Calculated properties

When rhombohedral ZnHgSeTe in No. 160 is calculated with DFT-PBEsol, the ΔH$_f$ is -0.3 eV/atom.

We ran DFT (r2SCAN) on HfZr3S8 in Pmmm and found that its mean atomic volume is 20 Å³ per atom.

When Cu2NF in P-4m2 is calculated with DFT-PBE, the DOS within ~0.2 eV of E$_F$ is 0.339 states/eV per atom and the ⟨v$_F$⟩ is 3.391 10⁵ m/s.

We ran PBEsol+U on VCuBr2F in P2/m (at 10 GPa) and found that its theoretical VBM–CBM gap is 1.0 eV.

We ran WC on LaPt3Ga2 in P6/mmm and found that its mean atomic volume is 18 Å³ per atom.

We ran DFT-PBEsol on rhombohedral ordered CoSi$_{0.25}$Ge$_{0.75}$ in No. 146 ((0001) in-plane biaxial strain of +1%) and found that its E$_{strain}$ is 2.607 meV/atom and its avg. in-plane stress (+ = tension) is 3.652 GPa.

When Ni5CuAl6 in Cmmm is calculated with DFT-PBEsol, the longest center-to-vertex distance in the Cu coordination polyhedron is 2.520 Å.

When ScBi$_{2}$AlO$_{6}$ in R3, rhombohedral is calculated with vdW-DF-C09, the electron effective mass m* is 1.18 m_e.

We ran PET-OMAD-S (machine-learned potential) on HfSiO4 in P-6m2 (-4.5% biaxial strain in the (0001) plane, other dimensions held) and found that its E$_{strain}$ is 75.48 meV/atom and its avg. in-plane stress (+ = tension) is -12.63 GPa.

We ran DFT-PBE on AuAg8In2Sb in Amm2 (+1.6% biaxial strain in the (001) plane) and found that its lattice constant a is 4.253 Å, its b is 6.254 Å, its lattice parameter c is 17.85 Å, its ρ is 9.873 g/cm³, its average nearest-neighbor distance is 2.890 Å and its distance from antimony to the closest atom in its first coordination shell is 2.889 Å.

When LuNbO4 in P21 is calculated with DFT-PBE, the electron effective mass m* is 1.74 m_e.

When hexagonal Al$_2$Ni$_7$Si$_2$ in No. 187 is calculated with MACE-MPA-0 (machine-learned potential), the C$_{44}$ is 56.68 GPa.

We ran DFT (LDA) on cubic perovskite cesium tin fluoride and found that its mean atomic volume is 20 Å³ per atom. As measured, CsSnF3 (P21/c) has a volume of 22.72 Å³/atom (296 K, diffraction).

When zinc-blende indium phosphide (-4.5% (001) biaxial strain, out-of-plane dimension fixed) is calculated with SevenNet-0 (machine-learned potential), the minimum optical phonon frequency ω$_{min}$ at the Γ point (imaginary modes negative) is 285.2 cm^-1.

We ran AM05 on monoclinic Pt$_4$RuMoSi$_6$ in No. 6 and found that its theoretical VBM–CBM gap is 0.0 eV.

We ran rev-vdW-DF2 on 2H-WS2 in P63/mmc and found that its ρ is 7.633 g/cm³, its average nearest-neighbor distance is 2.416 Å, its lattice constant a is 3.170 Å, its lattice parameter c is 12.40 Å and its minimum distance from W to any other atom is 2.416 Å. In the lab, it shows a density of 7.5 g/cm³ (tungstenite, hexagonal, 283 K) and a = 3.16, c = 12.3 Å (C7).